Computed values

| Crystal | Space group | Method | Result | experimental value |
|---|---|---|---|---|
| M'-type YTaO₄ | - | HSE06 | calculated band gap 5.70 eV | optical gap 5.1 eV (at an unstated temperature, from absorption and luminescence, on a powder) |
| Ni₃RuAl₄ | Im-3m, No. 229 | PBEsol, quasi-harmonic to first order | direction-averaged linear CTE at 300 K from PBEsol 10.8 ppm/°C; DFT-PBEsol average linear TEC in the range 300–1000 K 11.8 ppm/°C; GGA-PBEsol mean Grüneisen coefficient at 300 K 1.90; PBEsol thermal pressure coefficient at 300 K 5.81 MPa/K | - |
| CaNiAsH₂ | P6₃/mmc, No. 194 | r²SCAN | r2SCAN electron-phonon resistivity at 300 K in the lowest-resistivity direction 13.64 μΩ·cm | - |
| Na2SnP2 | Cmc21 | G0W0 with spin-orbit coupling | calculated band gap 1.10 eV | - |